Computed values

- CdSn2I6 (space group No. 12), -0.5% [100] uniaxial strain: rVV10 volume 39.8 Å³/atom
- TiCu5 (space group No. 65), same cell size and shape as TiPt5: r²SCAN+rVV10 density of states within about 0.2 eV of the Fermi level 0.799 states/eV per atom
- ferroelectric orthorhombic hafnium dioxide, +1% [100] uniaxial strain: PBEsol (remark: without LO-TO splitting) highest zone-center phonon frequency 724 cm-1; vs expt.: unstrained HfO2 (P21/c): highest zone-centre phonon 773 cm⁻¹ (Raman scattering)
- Cs2AuI (space group No. 160): rSCAN (remark: doubtful: it includes the strain energy of another functional's geometry) formation energy -1.05 eV/atom
- Sc2InAlN4 (space group Cmmm), -1% biaxial strain in the (100) plane: LDA energy relative to the unstrained cell 3.305 meV/atom, mean in-plane stress, positive in tension -5.079 GPa
- MgPtCu2 (space group No. 123): r2SCAN density of states within about 0.4 eV of the Fermi level 0.213 states/eV per atom, highest zone-centre vibration of the computed cell 322.6 cm⁻¹
- CdZn3Se2STe (space group No. 8): r2SCAN highest zone-centre vibration of the computed cell 280.6 cm⁻¹, energy of mixing from CdZn3S3Te and CdZn3Se3Te in the Cm structure 2.130 meV/atom
- TiNb (space group No. 227): LDA density of states within about 0.2 eV of the Fermi level 1.907 states/eV per atom, mean Fermi velocity 3.492 10⁵ m/s